DFT results

## SrSiN2 [P21/c], (010) surface, 7.3 Å film
HSE06@PBE results
calculated smallest direct gap: 3.074 eV
experiment: bulk SrSiN2 (P21/c): optical gap = 4.2 eV (roughly, at an unstated temperature)

## γ-GaSe
DFT-LDA results
calculated smallest direct gap: 0.737 eV
experiment: band gap = 2.0 eV

## ordered ZnS0.5Se0.5 [#26], (0 1 0)-oriented surface, t_film = 13.7 Å
PBE0@PBE results
calculated smallest direct gap: 3.381 eV

## CuI [P4/nmm]
r²SCAN+D3(BJ) results
calculated smallest direct gap: 2.072 eV
experiment: CuI (F-43m): band gap = 2.95 eV